Calculated properties

Task: estimate the DFT (r2SCAN) result for Li<sub>4</sub>RhSiO<sub>6</sub> (C2).
Answer: cell volume per atom 8.3 Å³ per atom

Task: estimate the r²SCAN+U result for La<sub>3</sub>GdCu<sub>2</sub>O<sub>8</sub> (P4mm).
Answer: cell volume per atom 14.0 Å³ per atom

Task: estimate the r²SCAN+rVV10 result for La<sub>5</sub>NiTe<sub>2</sub> (Pbam).
Answer: cell volume per atom 30.3 Å³ per atom

Q: What does r²SCAN+rVV10 give for C<sub>16</sub>H<sub>13</sub>ClOS (Cc)?
A: The cell volume per atom is 10.2 Å³ per atom.

Q: What does DFT (r2SCAN) give for Lu<sub>3</sub>Ir (Pnma)?
A: The cell volume per atom is 24.5 Å³ per atom.

Task: estimate the DFT (r2SCAN) result for Ru<sub>5</sub>IrGa<sub>6</sub> (Immm).
Answer: cell volume per atom 13.5 Å³ per atom

Q: What does r²SCAN+rVV10 give for LaPrGeCl<sub>2</sub> (P3m1)?
A: The cell volume per atom is 29.0 Å³ per atom.

Q: What does DFT (r2SCAN) give for Li<sub>2</sub>GaH<sub>5</sub> (I4<sub>1</sub>/amd)?
A: The cell volume per atom is 10.4 Å³ per atom.

Q: What does DFT (r2SCAN) give for Ti<sub>2</sub>FePdBi<sub>2</sub> (I-42d)?
A: The cell volume per atom is 19.9 Å³ per atom.

Task: estimate the r²SCAN+U result for CsMoF<sub>6</sub> (Immm).
Answer: cell volume per atom 29.5 Å³ per atom

Task: estimate the DFT (r2SCAN) result for Pb(SCN)Cl (Pnma).
Answer: cell volume per atom 21.1 Å³ per atom
Experiment gives it a volume of 20.74 Å³/atom (293 K, diffraction).

Task: estimate the DFT (r2SCAN) result for EuMo<sub>6</sub>Se<sub>8</sub> (R-3).
Answer: cell volume per atom 21.4 Å³ per atom

Q: What does r²SCAN+U give for K<sub>2</sub>LiMn(CO<sub>3</sub>)(PO<sub>4</sub>) (P2<sub>1</sub>/m)?
A: The cell volume per atom is 13.9 Å³ per atom.

Q: What does r²SCAN+rVV10 give for C<sub>7</sub>H<sub>14</sub>BrNO (P-1)?
A: The cell volume per atom is 9.0 Å³ per atom.
When it is measured, the volume is 9.83 Å³/atom (293 K, diffraction).

Task: estimate the DFT (r2SCAN) result for Mg<sub>3</sub>RhAg<sub>2</sub> (P-3m1).
Answer: cell volume per atom 16.7 Å³ per atom

Q: What does DFT (r2SCAN) give for La<sub>12</sub>Co<sub>5</sub>Ge (Immm)?
A: The cell volume per atom is 27.5 Å³ per atom.

Q: What does r²SCAN+rVV10 give for K<sub>2</sub>AuTaS<sub>4</sub> (Fddd)?
A: The cell volume per atom is 26.6 Å³ per atom.

Task: estimate the r²SCAN+U result for copper phosphate (P2<sub>1</sub>/c).
Answer: cell volume per atom 10.5 Å³ per atom
Measurements on Cu3(PO4)2 (P-1) find a volume of 10.82 Å³/atom (diffraction).

Q: What does DFT (r2SCAN) give for Mg<sub>3</sub>Ag (Pmmn)?
A: The cell volume per atom is 19.8 Å³ per atom.

Q: What does r²SCAN+rVV10 give for K2TlNpTe4 (P2/m)?
A: The cell volume per atom is 36.3 Å³ per atom.

Task: estimate the r²SCAN+rVV10 result for C<sub>15</sub>H<sub>20</sub>O<sub>4</sub> (P2<sub>1</sub>).
Answer: cell volume per atom 8.5 Å³ per atom

Q: What does r²SCAN+U give for Na2NiPuO6 (P21/c)?
A: The cell volume per atom is 11.5 Å³ per atom.

Task: estimate the DFT (r2SCAN) result for SrAuSn<sub>3</sub> (Cmmm).
Answer: cell volume per atom 28.2 Å³ per atom

Task: estimate the r²SCAN+rVV10 result for C<sub>15</sub>H<sub>20</sub>BrNO<sub>3</sub> (P2<sub>1</sub>).
Answer: cell volume per atom 9.0 Å³ per atom